MoMn5Ir2 [Amm2], -1.6% biaxial strain in the (010) plane by BLYP => density of states within about 0.2 eV of the Fermi level 1.145 states/eV per atom
WZn6TeN8 [Pm], +2.4% [001] uniaxial strain by HSE06@PBE => computed smallest direct gap 2.588 eV
La3GdPt4Bi4 [P-43m], +1.5% uniaxial strain along [001], other dimensions held by r²SCAN => magnetic moment 0.59 μB/atom
Cd2SSe [R3m] by Stillinger-Weber (force field) => bulk modulus 57 GPa
Na2Sb4O11 [R-3c], -1% equibiaxial strain in (10-10) by r²SCAN => volume 11.6 Å³/atom
sinoite (Si2N2O), -3% equibiaxial strain in (001) by GGA-PBEsol => volume 11.3 Å³/atom [measured: unstrained Si2N2O (Cmc21): volume = 11.70 Å³/atom (diffraction)]
Cu2Ni [Immm] by r²SCAN => density of states within about 0.2 eV of the Fermi level 0.537 states/eV per atom, mean Fermi velocity 4.927 10⁵ m/s
15R-SiC, -0.5% equibiaxial strain in (0001) by BLYP+D3(BJ) => computed smallest direct gap 3.544 eV [measured: unstrained SiC (cubic, F-43m): smallest direct gap = 6.0 eV (300 K)]